Compound & Symmetry & System & Method & Remark & Result & lab value \\
\hline
HfVS$_4$ (hafnium vanadium sulfide) & P$\bar{3}$m1 & - & r2SCAN+D3(BJ) & - & density of states within about 0.4 eV of the Fermi level 0.394 states/eV per atom; spin polarisation near the Fermi level 88.49 %; largest spin moment on one atom 1.358 μB & - \\
In2BSb3 & I-4m2 & S substituting for Sb (next to 2 B), 1 in 15 & PBEsol & doubtful: a missing or small moment may come from starting with too little spin, or none & density of states within about 0.4 eV of the Fermi level 0.178 states/eV per atom & - \\
Mo$_3$NiB$_3$ (molybdenum nickel boride) & Cmcm & chlorine dopant on a boron site (next to 2 B), substituted fraction x = 1/18 & HSE03 & - & density of states within about 0.4 eV of the Fermi level 0.350 states/eV per atom & - \\
(1 1 0)-oriented intermetallic MgLa$_2$Al surface & Fm$\bar{3}$m & t$_{film}$ = 8.1 Å & r2SCAN & - & work function 3.31 eV & - \\
PbCdSnS3 & P3m1 & neutral Cd-on-Sn antisite, 24-atom cell, from the pure elements & vdW-DF-C09 & doubtful: it includes the strain energy of another functional's geometry & defect formation energy 0.03 eV & - \\
In$_7$As$_2$Sb$_5$ & C2/m & germanium dopant on an arsenic site, substituted fraction x = 1/6 & PBEsol & doubtful: it relaxed to a cell whose proportions differ from the given one's by over 8% & substitution energy 0.59 eV & - \\
Hf$_2$ZrS$_3$Se$_3$ & P31m & sheet, layer number N = 1 & r2SCAN & - & mean electron mass 0.43 electron masses & - \\
Ca$_2$Pt$_7$GaP$_3$ (calcium platinum gallium phosphide) & I$\bar{4}$m2 & neutral oxygen in an interstitial position, 26-atom simulation cell & r2SCAN-L & - & density of states within about 0.4 eV of the Fermi level 0.339 states/eV per atom & - \\
(0 1 0)-oriented Ga$_3$Al$_2$N$_2$Sb$_3$ surface & Cm & t$_{film}$ = 3.8 Å & PBEsol & - & surface energy 0.17 J/m² & - \\
ZrS$_2$Br$_2$ & - & neutral sulfur on the bromine site in a sheet, 30-atom simulation cell & HSE06 & doubtful & ionization potential 6.74 eV & - \\
Fe3As & P63/mmc & (0001) surface, 10.5 Å film & r2SCAN & - & density of states within about 0.2 eV of the Fermi level 0.670 states/eV per atom; spin polarisation near the Fermi level -45.63 %; largest spin moment on one atom 2.947 μB & - \\
rosiaite-type PbSb$_2$O$_6$ & - & - & r2SCAN & - & volume 14.7 Å³ per atom & volume 14.49 Å³/atom (diffraction) \\
BeCd2O3 & Cmc21 & - & HSE06 & - & volume 12.1 Å³ per atom & - \\
intermetallic TiCr$_2$Pt$_9$ & P4/mmm & vanadium dopant on a chromium site, substituted fraction x = 1/8 & PBEsol & - & lattice constant a 3.878 Å; lattice constant c 11.63 Å; mean distance from the doped site to its 12 nearest neighbours 2.728 Å; change in volume per atom 0.056 % & - \\
β-Y2Si2O7 & C2/m & Ge substituting for O (site 3 of 3), 4.76% Ge & M06-2X & - & calculated widest gap near the Fermi level 4.581 eV; calculated gap between filled and empty levels 4.581 eV & - \\
Sr$_2$SnSb$_2$ (strontium tin antimonide) & P4/mbm & neutral hydrogen in an interstitial position, 30 atoms per supercell, pure elements as reference & HSE06 & doubtful: it includes the strain energy of another functional's geometry & defect formation energy 0.14 eV & - \\
HfZrS3Se & C2/m & - & r2SCAN+D3(BJ) & - & mean spacing of the layers 5.973 Å & - \\
intermetallic Ti$_2$Rh & Cmcm & neutral vacancy on the titanium sublattice (next to 6 Rh and 8 Ti), in the titanium-rich limit, using a cell of 36 atoms & BEEF-vdW & doubtful: it includes the strain energy of another functional's geometry & defect formation energy 2.27 eV & - \\
TiBr$_2$ (titanium bromide) & - & vanadium dopant on a titanium site in a sheet, doped with 25% vanadium & TASK & doubtful: the cells may be in different spin or electronic states, so their differences needn't come from the stated change & ionization potential 4.00 eV & - \\
Na$_2$IrF$_6$ (sodium iridium fluoride) & P$\bar{3}$1m & - & r2SCAN & - & lattice constant a 5.442 Å; lattice constant c 4.631 Å & - \\
LuVO3 & Pnma & (001) surface, 10.3 Å film & r2SCAN & - & mean distance to the nearest neighbour 2.000 Å; distance between the film's outermost nuclei 9.336 Å; shortest distance between two atoms 1.869 Å & - \\
mitrofanovite Pt$_3$Te$_4$ & - & silver dopant on a platinum site (next to 3 Pt and 3 Te), substituted fraction x = 1/12 & r2SCAN & - & lattice constant a 4.023 Å; lattice constant c 36.98 Å; mean distance from the doped site to its 6 nearest neighbours 2.761 Å; change in volume per atom 0.787 % & - \\
AlAsO$_4$ & Cmmm & - & MACE-MPA-0 (machine-learned potential) & - & energy of formation -2.10 eV per atom & AlAsO4 (P3121): formation enthalpy -1431.1 kJ/mol (298.15 K) \\
Al$_2$PAs & R$\bar{3}$m & neutral arsenic on the phosphorus site, 32-atom simulation cell & r2SCAN+SOC & - & density of states within about 0.4 eV of the Fermi level 0.280 states/eV per atom & - \\